Computed values

DFT (PBEsol) gives the (11-20) surface of TaAgO3 (space group R-3c, #167) (film 8.2 angstroms in thickness) a calculated bandgap energy of 1.81 eV.

r2SCAN meta-GGA predicts that gallium on the silicon site in NbSiC2 (space group P6_3mc, #186) (substitution level 1/8) has a N(E) within ~0.4 eV of EF of 0.357 states/eV per atom.

r2SCAN meta-GGA predicts that neutral interstitial argon in α-NaFeO2-type BiKS2 (supercell of 28 atoms) has a maximum host-atom displacement of 0.351 Å.

DFT-LDA gives bismuth on the germanium site in GeSi11 (space group P3m1, #156) (substitution level 1/4) a substitution energy of 1.59 eV.

PBE+SOC predicts that the (0001) surface of hcp Ag (space group P63/mmc) (9.7 Å film) has a work function φ of 4.39 eV. In the lab, Ag (phase not stated) shows a work function of 4.43 eV (approximate, surface-state dependent, photoelectric effect).

DFT (PBE) predicts that a two-dimensional (2D) nanosheet of PtSe2 has a lattice parameter along the a axis of 3.749 Å, a mean NN distance of 2.529 Å, a thickness excluding van der Waals radii of 2.614 Å and an average distance between Se and its 3 nearest neighbours of 2.529 Å.

vdW-DF predicts that a neutral cadmium vacancy defect (next to 1 Se and 3 Te) in ordered CdSe0.5Te0.5 (space group R3m, #160) (28-atom supercell, referenced to the pure elements) (remark: doubtful: it includes the strain energy of another functional's geometry) has a formation enthalpy of 1.52 eV.

RPBE predicts that GaAl2As3 (space group Imm2, #44) has a calculated minimum direct band gap of 1.580 eV.

DFT (PBE) predicts that a neutral selenium vacancy defect in ordered SnSe0.5Te0.5 (space group R-3m, #166) (supercell of 28 atoms) has a calculated energy separation between the highest filled and lowest empty states of 0.000 eV.

DFT (PBE) predicts that the (11-20) surface of InNaF4 (space group R-3m, #166) (film 7.8 angstroms in thickness) has a mean NN distance of 2.139 Å, a film thickness (nucleus to nucleus) of 6.214 Å and a shortest interatomic distance d_min of 2.043 Å.

DFT (PBE) predicts that a neutral indium antisite on the arsenic site in ordered InP0.5As0.5 (space group P-4m2, #115) (supercell of 32 atoms) (remark: doubtful: the moment doesn't fit the electron count, so bands are partly filled on this k-mesh) has a net μ_spin per cell of 1.034 μ_B and a max. atomic spin moment ms of 0.138 μ_B.

HSE06 hybrid DFT predicts that a two-dimensional (2D) nanosheet of Bi2Sb2Te5Se (space group Cm, #8) (layer count 2) (remark: doubtful) has an electron affinity of 4.65 eV.

PET-MAD-S 1.6 (machine-learned potential) predicts that the (001) surface of Au (space group Fm-3m) (16.3 Å film) has a surface formation energy of 1.08 J/m2. Experiment gives Au (Fm-3m) a mean surface energy of 1.41 J/m² (near melting point).

revPBE gives a neutral zirconium antisite on the tungsten site in W2Zr3Si3 (space group P6_3/mcm, #193) (supercell of 32 atoms) a N(E) within ~0.4 eV of EF of 0.541 states/eV per atom.

r2SCAN+rVV10 predicts that a two-dimensional (2D) nanosheet of BiSn2Sb3Te8 (space group Pm, #6) (1-layer) has an electron affinity of 4.21 eV.

r2SCAN meta-GGA gives the (11-20) surface of MnCo (space group P-6m2) (6.1 Å film) a magnetization M of 2.65 μB per atom.

SCAN predicts that the (001) surface of BaTeO3 (space group P21/m) (6.8 Å film) has a calculated bandgap energy of 4.06 eV. When BaTeO3 (P21/m) is measured, the optical gap is 3.8 eV (from a Tauc plot for direct transitions, at an unstated temperature, by diffuse reflectance, on a powder).

HSE06@PBE gives Ga2SeS (space group C2/m) a calculated minimum direct band gap of 2.012 eV.

vdW-DF-cx predicts that magnesium on the antimony site (site 3 of 3) in BiSb3S2Te4 (space group Cm, #8) (substitution level 1/9) has a calculated maximum gap around the Fermi energy of 0.442 eV and a calculated energy separation between the highest filled and lowest empty states of 0.000 eV.

DFT (PBEsol) predicts that the (100) surface of PbLi2GeS4 (space group I-42m, #121) (film 13.0 angstroms in thickness) has an electron affinity of 4.23 eV.

DFT (PBEsol) predicts that Au substituting for Pt in Cs2PtC2 (space group P-3m1) (1 in 6) has a lattice parameter along the a axis of 5.611 Å, a c of 5.210 Å, an average bond length at the dopant site (2 nearest neighbors) of 1.976 Å and a change in cell volume per atom of 0.851 %.

DFT (PBEsol) gives Si3C2Ge (space group P21) a N(E) within ~0.4 eV of EF of 0.178 states/eV per atom.

DFT-LDA gives willemite-II Si3N4 (space group I-43d, #220) a calculated maximum gap around the Fermi energy of 3.864 eV and a calculated energy separation between the highest filled and lowest empty states of 3.864 eV. As measured, Si3N4 (γ, spinel, Fd-3m) has a band gap of 5.05 eV (direct).

r2SCAN meta-GGA gives a (110) surface slab of CsI (around 10 angstroms thick, outermost cesium swapped out for thallium) an ionization potential of 5.84 eV.